Computed values

compound & symmetry & system & theory & remark & mean atomic volume [A^3/atom] & measured \\
\hline
CF5NS2 & No. 2 & at p = 4.5 GPa & rev-vdW-DF2 & - & 12 & CF5NS2 (P-1) at ambient pressure: volume = 15.72 Å³/atom (diffraction) \\
Ag2In2GaSn3 & No. 21 & biaxial ε_∥ = +1%, (100) plane & PBEsol & - & 23 & - \\
MgTi2O4 & No. 63 & biaxial ε_∥ = +3%, (001) plane & PET-OMAD-S (machine-learned potential) & - & 10 & - \\
Mn5In & Cmmm & -1% uniaxial strain along [010] & MACE-MPA-0 (machine-learned potential) & - & 13 & - \\
CdHg2Zn2Se5 & No. 160 & 25% unlike-species pairs, R3m ordering & PET-MAD-S 1.6+D3(BJ) (machine-learned potential) & - & 26 & - \\
Ta5Fe & Cmmm & spins alternating (010) planes & PBEsol & - & 16 & - \\
Co3Fe3Cu2 & No. 65 & - & HSE12s & doubtful: the cell isn't fully relaxed & 13 & - \\
1T-PtS2 & P-3m1 & - & rev-vdW-DF2 & - & 18 & volume = 18.26 Å³/atom (diffraction) \\
Sc3S & R-3c & - & SevenNet-l3i5 (machine-learned potential) & - & 23 & - \\
Ta3MoSe8 & No. 44 & uniaxial strain ∥ [100]: +0.5% & rev-vdW-DF2 & - & 22 & - \\
In2Ga3Al2P7 & No. 160 & uniaxial strain ∥ [1-100]: -0.75% & MACE-MPA-0 (machine-learned potential) & - & 22 & - \\
GaNbO4 & No. 12 & biaxial ε_∥ = +3%, (001) plane & PBEsol & - & 13 & unstrained GaNbO4 (C2): volume = 12.59 Å³/atom (diffraction) \\
Ba6SnO8 & No. 225 & - & HSE06 & - & 21 & - \\
CoV & No. 221 & uniaxial strain ∥ [110]: -1% & LAK & - & 13 & - \\
Sc4Ag2ZnAl & No. 166 & - & PET-OMat-S (machine-learned potential) & - & 20 & - \\
Zr2NiS4 & No. 8 & uniaxial strain ∥ [010]: -1.5% & GFN1-xTB (tight binding) & doubtful: it relaxed to a cell whose proportions differ from the given one's by over 8% & 20 & - \\
Fe2PdNi5 & No. 47 & - & EAM (force field) & - & 12 & - \\
Sn4GeTe5 & No. 79 & biaxial ε_∥ = +1%, (001) plane & r2SCAN & - & 32 & - \\
Ta4WMo3 & No. 12 & - & r2SCAN & - & 17 & - \\
FeIn2SnO6 & No. 148 & spin polarisation off & PBEsol & - & 11 & - \\
MgZn5SeTe5 & No. 156 & - & PET-OMat-S (machine-learned potential) & - & 29 & - \\
In2Ga2Sb3As & No. 160 & - & vdW-DF-C09 & - & 31 & - \\
Sc3GaSb4Se4Te8 & No. 6 & - & rev-vdW-DF2 & - & 29 & - \\
Li2CdSiS2Se2 & Cc & +1.5% biaxial strain in the (001) plane & r2SCAN & - & 23 & - \\